Calculated properties

Calculations on In2O3 [P-3m1] with DFT-HSE06 yield a volume per atom of 12 Å3/atom. As measured, In2O3 (R-3c) has a volume of 12.61 Å³/atom (diffraction).
Calculations on TlSr(CO$_3$)F [P$\bar{6}$m2, No. 187] with DFT-r2SCAN yield a volume per atom of 16 Å3/atom.
With DFT-PBEsol, we obtain for LiBeSi [P4/nmm, No. 129] a volume per atom of 13 Å3/atom.
Calculations on melanostibite (Mn$_2$FeSbO$_6$) with r²SCAN+U yield a volume per atom of 11 Å3/atom.
With DFT-r2SCAN, we obtain for CaMg$_2$Au [Cmcm, No. 63] a volume per atom of 24 Å3/atom.
Calculations on Ca$_2$Ga$_2$O$_2$Se$_3$ [P$\bar{3}$m1, No. 164] with optB86b-vdW yield a volume per atom of 21 Å3/atom.
With DFT-r2SCAN, we obtain for B2 YbAg a volume per atom of 24 Å3/atom. Experiment gives it a volume of 24.89 Å³/atom (diffraction).
Calculations on Hf$_2$GaSb$_3$ [P$\bar{4}$m2, No. 115] with DFT-PBEsol yield a volume per atom of 22 Å3/atom.
With DFT-r2SCAN, we obtain for SrHf$_3$Sn$_5$ [P6/mmm, No. 191] a volume per atom of 27 Å3/atom.
With r²SCAN+rVV10, we obtain for Li2HgO2 [I4/mmm] a volume per atom of 14 Å3/atom.
With r²SCAN+rVV10, we obtain for Li$_2$ZnSi [P6$_3$/mmc, No. 194] a volume per atom of 15 Å3/atom. Experiment gives Li2ZnSi (P-3m1) a volume of 16.06 Å³/atom (diffraction).
Calculations on RbPd2As2 [Pnma] with r²SCAN+rVV10 yield a volume per atom of 24 Å3/atom.
With DFT-r2SCAN, we obtain for Pd$_4$AgInSi [P4/mmm, No. 123] a volume per atom of 16 Å3/atom.
With DFT-r2SCAN, we obtain for ScZrTc$_4$ [F$\bar{4}$3m, No. 216] a volume per atom of 17 Å3/atom.
Calculations on BaNiRuP$_2$ [I$\bar{4}$m2, No. 119] with DFT-r2SCAN yield a volume per atom of 19 Å3/atom.
Calculations on Zr$_2$GeO$_6$ [C2, No. 5] with DFT-r2SCAN yield a volume per atom of 11 Å3/atom.